First-principles data

Crystal; Symmetry; Case; Theory; Result; observed
cubic Al16Ir7Ti6; Fm-3m; Zr incorporated on the Ti sublattice, 1 in 6; PBE; "lattice parameter a 12.19 Å; mean dopant–neighbour distance over the 16 closest atoms 3.088 Å; per-atom volume change ΔV/V0 0.798 %"; -
Ca2LiAl3; C2/m; -; SevenNet-0 (machine-learned potential); ΔE_mix vs. Fd-3m CaAl2 and Fd-3m CaLi2 -15.80 meV/atom; -
GaScAl2B2N6; Cm; -; PET-OMAD-S (machine-learned potential); frequency of the highest optical mode at Γ in the computed cell 1324 cm⁻¹; -
Cu6Ni; -; film with its surfaces parallel to the (001) planes, about 8 Å thick ({311} on the underlying cubic axes); optB86b-vdW; density of states within about 0.2 eV of the Fermi energy 0.425 states/eV per atom; -
monoclinic Zn3Mg3SSe5; Cm; -; HSE06@PBE; theoretical band gap 2.57 eV; -
PbSiCSn; Cm; -; PBE; average volume per atom 23.2 Å³/atom; -
rhombohedral AlFeLa2O6; R-3; Ni incorporated on the Fe sublattice, 1 in 4; PBEsol; "lattice parameter a 5.388 Å; c lattice constant 13.02 Å; mean dopant–neighbour distance over the 6 closest atoms 2.001 Å; per-atom volume change ΔV/V0 1.080 %"; -
cubic caesium tin chloride; Pm-3m; -; optB88-vdW; average volume per atom 35.4 Å³/atom; volume = 33.35 Å³/atom (diffraction)